Simulation summary

1. Ta3VO10 (space group Amm2), -0.8% biaxial strain in the (001) plane: DFT-PBEsol (remark: doubtful) m_e* 1.36 m_e
2. orthorhombic Ga1 In1 N1 Sb1 (space group Pmc2₁), +1% [001] uniaxial strain: DFT-PBEsol density of states within about 0.2 eV of the Fermi energy 0.130 states/eV per atom, E_strain 0.779 meV per atom, uniaxial stress (tension positive) 1.178 GPa
3. WMoSe4 (space group P-6m2): PBE+D3(BJ) (remark: without LO-TO splitting) highest-frequency Γ mode without LO–TO splitting 350 cm⁻¹
4. CuCo (space group P-3m1): DFT-PBE density of states within about 0.4 eV of the Fermi energy 0.670 states/eV per atom, maximum local spin moment 1.684 μ_B
5. monoclinic Hg1 S2 Se2 Zn3 (space group Cm): Stillinger-Weber (force field) frequency of the lowest Γ-point optical mode (negative values denote imaginary frequencies) 44.98 cm⁻¹
6. monoclinic O4 Ti1 Zr1 (space group Cm), -0.8% [010] uniaxial strain: DFT-PBEsol (remark: doubtful) m_e* 4.02 m_e
7. PrRu3B2 (space group P6/mmm), -1% biaxial strain in the (0001) plane: DFT-PBEsol V/N 12.6 Å³/atom [experiment: unstrained PrRu3B2 (P6/mmm): volume 13.32 Å³/atom (diffraction)]
8. orthorhombic N2 Nb1 V1 (space group Pmm2), ε_biax = +0.75% in the (001) plane: DFT-PBEsol a-axis lattice constant 2.770 Å, lattice parameter b 2.860 Å, c-axis lattice parameter 4.873 Å, ρ_calc 7.393 g/cm^3, mean distance to the closest neighbouring atom 2.121 Å, d_min(N–first shell) 2.092 Å
9. rhombohedral Cd1 Co1 O6 Zn4 (space group R3): DFT (LDA) net spin moment 0.26 μB per atom
10. rock-salt ZnO (space group Fm-3m): DFT-PBEsol V/N 9.8 Å³/atom [experiment: ZnO (P63mc): volume 11.90 Å³/atom (293 K, diffraction)]
11. In5GaAs6 (space group P31m): DFT (r2SCAN) c33 121.5 GPa, c44 25.20 GPa, ν_VRH 0.281, Vickers hardness (empirical model) 4.624 GPa, polycrystalline longitudinal sound velocity 4.267 km/s, shear sound speed (polycrystalline) 2.357 km/s
12. 2H-SiGe: DFT-PBEsol V/N 21.2 Å³/atom
13. orthorhombic K4 P2 Zn1 (space group C222₁), ε_biax = +4.5% in the (001) plane: DFT (r2SCAN) V/N 33.4 Å³/atom [experiment: unstrained K4 P2 Zn1 (R-3m): volume 34.53 Å³/atom (diffraction)]
14. monoclinic Mo1 Si4 W1 (space group C2/m): WC (remark: doubtful: the average over energy may be far from the value at the Fermi level itself, and can even change the other way) density of states within about 0.2 eV of the Fermi energy 0.086 states/eV per atom
15. hexagonal Mg1 Te1 (space group P6₃mc), at p = 4.5 GPa: DFT-PBE relative change in volume ΔV/V_0 -10.03 %
16. Bi4 Se1 Te5, two-dimensional crystal, in-plane uniaxial ε = +3.6%, ⊥ shortest lattice translation, other dimensions kept constant: DFT-PBEsol E_strain 7.149 meV per atom, uniaxial stress (tension positive) 1.975 N/m
17. tetragonal Ba2 O6 Ta1 Ti1 (space group P4/mmm), lattice fixed to that of Ba₂HfTaO₆: DFT-PBE density of states within about 0.2 eV of the Fermi energy 0.266 states/eV per atom, near-E_F spin polarization 25.96 %, maximum local spin moment 0.450 μ_B
18. rhombohedral Al2 Ga1 O6 Y1 (space group R3), R3 ordered phase, 100% dissimilar pairs: HSE06@PBE calculated band gap 5.78 eV
19. HfPtSi2 (space group Pmn21), +3% biaxial strain in the (100) plane: PET-OMat-S (machine-learned potential) V/N 16.1 Å³/atom
20. orthorhombic Br2 F2 Ti1 (space group Cmmm): PBE+D3(BJ) hole effective mass (harmonic mean over directions) 1.091 m_e
21. monoclinic H1 La1 O2 (space group P2₁/m), ε_biax = -3% in the (001) plane: DFT (r2SCAN) calculated direct gap E_g,dir 4.690 eV
22. tetragonal Au2 Mn1 (space group I4/mmm): PET-OMat-S (machine-learned potential) (remark: without LO-TO splitting) highest-frequency Γ mode without LO–TO splitting 170 cm⁻¹
23. SnZnS2, sheet, on the lattice of SnZnSe2: DFT (r2SCAN) mean distance to the closest neighbouring atom 2.484 Å, distance between the outermost atomic planes 4.533 Å, average of the 3 shortest interatomic distances from the S site 2.484 Å
24. tetragonal Cl2 Li1 Na1 (space group P4/mmm): GW (G₀W₀@PBE) calculated direct gap E_g,dir 8.376 eV